Co2InGe2 (P-3m1) was studied in SCAN, where its average DOS within approximately ±0.2 eV of the Fermi level equals 0.337 states/eV per atom.
HfGa2Al (I4/mmm, no. 139) (on the lattice of TaGa2Al) was studied in DFT (LDA), where its average DOS within approximately ±0.2 eV of the Fermi level equals 0.277 states/eV per atom and its Fermi velocity averaged over the Fermi surface equals 7.117 10⁵ m/s.
Within DFT (PBEsol), ZnPd2Al4 (Cmmm, no. 65) is found to have an average DOS within approximately ±0.2 eV of the Fermi level of 0.213 states/eV per atom, a G_Hill of 47.89 GPa, an isotropic Young's modulus in the Voigt–Reuss–Hill (VRH) scheme of 127.5 GPa, a Voigt-Reuss-Hill Poisson ratio ν_VRH of 0.331, a polycrystalline P-wave velocity of 5.649 km/s and a polycrystalline transverse sound velocity of 2.839 km/s.
AgCu8 (I4/mmm, no. 139) (+2.4% biaxial strain in the (001) plane, other dimensions held) was studied in DFT (r2SCAN) (remark: doubtful: the k-mesh, or the interpolation on it, may be too coarse), where its average DOS within approximately ±0.2 eV of the Fermi level equals 0.292 states/eV per atom.
HfTiPd (P4/nmm, no. 129) (on the lattice of HfTiCu) was studied in r2SCAN+SOC, where its average DOS within approximately ±0.2 eV of the Fermi level equals 0.738 states/eV per atom.
Within DFT (PBEsol), Ge3C (P3m1, no. 156) (-2.4% biaxial strain in the (10-10) plane) is found to have an average DOS within approximately ±0.2 eV of the Fermi level of 0.218 states/eV per atom, a Fermi velocity averaged over the Fermi surface of 4.443 10⁵ m/s, an intraband plasma frequency ωp (isotropic average) of 3.265 eV, a strain energy per atom of 12.46 meV atom⁻¹ and a half-trace of the in-plane stress tensor (compression negative) of -4.969 GPa.
Within DFT (LDA), RuRh3 (Pmmm, no. 47) is found to have an average DOS within approximately ±0.2 eV of the Fermi level of 1.119 states/eV per atom, a G_Hill of 196.9 GPa, an isotropic Young's modulus in the Voigt–Reuss–Hill (VRH) scheme of 491.5 GPa, a Voigt-Reuss-Hill Poisson ratio ν_VRH of 0.248, a polycrystalline P-wave velocity of 6.757 km/s and a polycrystalline transverse sound velocity of 3.912 km/s.
SnGe (P-6m2) (-1.5% uniaxial strain along [0001]) was studied in hybrid DFT (HSE06), where its average DOS within approximately ±0.2 eV of the Fermi level equals 0.019 states/eV per atom.
Fe2Co (P-3m1, no. 164) (-3% biaxial strain in the (0001) plane) was studied in DFT (LDA), where its average DOS within approximately ±0.2 eV of the Fermi level equals 0.742 states/eV per atom, its spin polarization around the Fermi energy equals -13.51 % and its maximum spin magnetic moment on a single atom equals 2.571 μ_B.
Si2CGe (Pmn2_1, no. 31) was studied in BEEF-vdW, where its average DOS within approximately ±0.2 eV of the Fermi level equals 0.175 states/eV per atom.
Within SOGGA, ordered W1.5Mo1.5Rh (P-4m2, no. 115) (remark: doubtful) is found to have an average DOS within approximately ±0.2 eV of the Fermi level of 1.051 states/eV per atom.
TaAu3 (P6_3/mmc, no. 194) (on the lattice of TaRh3) was studied in LAK (remark: doubtful: the average over energy may be far from the value at the Fermi level itself, and can even change the other way), where its average DOS within approximately ±0.2 eV of the Fermi level equals 0.627 states/eV per atom.
Within DFT (r2SCAN), Ca2CuPtN (P4/mmm, no. 123) is found to have an average DOS within approximately ±0.2 eV of the Fermi level of 0.117 states/eV per atom, a G_Hill of 49.45 GPa, an isotropic Young's modulus in the Voigt–Reuss–Hill (VRH) scheme of 125.0 GPa, a C11 of 154.6 GPa, a C12 of 37.23 GPa and a C13 of 47.15 GPa.
Nb4CN3 (P2/m, no. 10) was studied in BEEF-vdW, where its average DOS within approximately ±0.2 eV of the Fermi level equals 0.350 states/eV per atom.
TaNi5 (F-43m, no. 216) (+1.2% uniaxial strain along [111]) was studied in r2SCAN+rVV10, where its average DOS within approximately ±0.2 eV of the Fermi level equals 0.707 states/eV per atom.
La2PtTe (R-3m, no. 166) was studied in rMGGAC, where its average DOS within approximately ±0.2 eV of the Fermi level equals 0.524 states/eV per atom and its Fermi velocity averaged over the Fermi surface equals 2.763 10⁵ m/s.
Y4ZrCu (P4/mmm, no. 123) (on the lattice of Sc4ZrCu) was studied in DFT (LDA), where its average DOS within approximately ±0.2 eV of the Fermi level equals 0.993 states/eV per atom.
Within r2SCAN+D3(BJ), BaCu2Al (R-3m, no. 166) (+2.25% uniaxial strain along [0001], other dimensions held) is found to have an average DOS within approximately ±0.2 eV of the Fermi level of 0.472 states/eV per atom and a Fermi velocity averaged over the Fermi surface of 6.182 10⁵ m/s.
In the lab, unstrained V (Im-3m) shows a plasma energy of 5.16 eV (Drude fit by eye to infrared optical constants) and a plasma energy of 5.2 eV. body-centered cubic V (+1.5% uniaxial strain along [111], other dimensions held) was studied in DFT (LDA), where its average DOS within approximately ±0.2 eV of the Fermi level equals 1.833 states/eV per atom, its Fermi velocity averaged over the Fermi surface equals 3.882 10⁵ m/s, its intraband plasma frequency ωp (isotropic average) equals 8.169 eV, its ħω_p,ab equals 8.156 eV, its c-axis Drude plasma frequency equals 8.196 eV and its directionally averaged resistivity–mean free path product equals 3.441 10⁻¹⁶ Ω m².
Within optB88-vdW, PdInAgCu (P4mm, no. 99) is found to have an average DOS within approximately ±0.2 eV of the Fermi level of 0.343 states/eV per atom and a Fermi velocity averaged over the Fermi surface of 8.511 10⁵ m/s.
Within DFT (PBEsol), CoNi2InSb (P3m1, no. 156) is found to have an average DOS within approximately ±0.2 eV of the Fermi level of 0.774 states/eV per atom, a G_Hill of 56.27 GPa, an isotropic Young's modulus in the Voigt–Reuss–Hill (VRH) scheme of 149.7 GPa, a C11 of 237.7 GPa, a C12 of 151.0 GPa and a C13 of 75.45 GPa.
Within BEEF-vdW, WPd3 (P6_3/mmc, no. 194) is found to have an average DOS within approximately ±0.2 eV of the Fermi level of 0.874 states/eV per atom.
Within rVV10, HfZrPtSe6 (P3m1, no. 156) is found to have an average DOS within approximately ±0.2 eV of the Fermi level of 0.099 states/eV per atom, a G_Hill of 24.34 GPa, an isotropic Young's modulus in the Voigt–Reuss–Hill (VRH) scheme of 60.43 GPa, a C11 of 118.9 GPa, a C12 of 30.19 GPa and a C13 of 15.79 GPa.
Within SCAN+rVV10, LuRhPtAu (Pmmm) (on the lattice of ScRhPtAu) is found to have an average DOS within approximately ±0.2 eV of the Fermi level of 0.672 states/eV per atom and a Fermi velocity averaged over the Fermi surface of 3.752 10⁵ m/s.
WP2 (C2/m, no. 12) (+3% uniaxial strain along [100], other dimensions held) was studied in HSEsol, where its average DOS within approximately ±0.2 eV of the Fermi level equals 0.179 states/eV per atom, its strain energy per atom equals 18.93 meV atom⁻¹ and its uniaxial stress σ (positive in tension) equals 13.57 GPa.
ZrTiAs (I4/mmm, no. 139) (at 5 GPa) was studied in hybrid DFT (HSE06), where its average DOS within approximately ±0.2 eV of the Fermi level equals 0.362 states/eV per atom.
Within hybrid DFT (HSE06), Nb2Mo3 (R-3m, no. 166) is found to have an average DOS within approximately ±0.2 eV of the Fermi level of 0.421 states/eV per atom, a G_Hill of 95.05 GPa, an isotropic Young's modulus in the Voigt–Reuss–Hill (VRH) scheme of 252.2 GPa, a C11 of 378.9 GPa, a C12 of 165.5 GPa and a C13 of 202.1 GPa.
Within hybrid DFT (HSE06), MnOsAl (P4/nmm, no. 129) (+2% uniaxial strain along [100]) is found to have an average DOS within approximately ±0.2 eV of the Fermi level of 0.448 states/eV per atom, a strain energy per atom of 4.616 meV atom⁻¹ and a uniaxial stress σ (positive in tension) of 6.024 GPa.
Nb5Pb3 (Cmmm) was studied in DFT (r2SCAN), where its average DOS within approximately ±0.2 eV of the Fermi level equals 0.649 states/eV per atom.
Within DFT (r2SCAN), MnP-type VS is found to have an average DOS within approximately ±0.2 eV of the Fermi level of 0.869 states/eV per atom.
Within DFT (r2SCAN), Ni4InSb (C2/m, no. 12) is found to have an average DOS within approximately ±0.2 eV of the Fermi level of 0.606 states/eV per atom.
Mg2Cu3In (Cmmm, no. 65) was studied in BEEF-vdW, where its average DOS within approximately ±0.2 eV of the Fermi level equals 0.242 states/eV per atom.